Calculated properties

In experiments on Ni2AuSn4 (R-3m), a = 4.226 Å (diffraction). According to DFT (r2SCAN), Ni2AuSn4 (R-3m, #166) has an a-axis length of 4.240 Å, a cell length c of 26.58 Å, a mass density of 9.502 g/cm^3, an average nearest-neighbour interatomic distance of 2.639 Å and a minimum nearest-neighbour distance of 2.604 Å.
According to DFT (r2SCAN), an arsenic-on-tin substitution in La5Sn2O12 (C2/m, #12) (substitution level 1/4) has an a-axis length of 13.03 Å, a unit cell dimension b of 6.149 Å, a cell length c of 7.748 Å, a mean distance between the dopant and its 6 nearest neighbours of 1.861 Å and a volume change per atom of -1.692 %.
According to DFT (r2SCAN), Zr3Ni8Al (Cm, #8) has an a-axis length of 8.362 Å, a unit cell dimension b of 4.829 Å and a cell length c of 8.371 Å.
According to DFT (r2SCAN), a gallium-on-germanium substitution (site 4 of 4) in SnGe2Te3 (Cm, #8) (substitution level 1/12) has an a-axis length of 7.840 Å, a unit cell dimension b of 4.268 Å, a cell length c of 21.11 Å, a mean distance between the dopant and its 6 nearest neighbours of 3.076 Å and a volume change per atom of -1.324 %.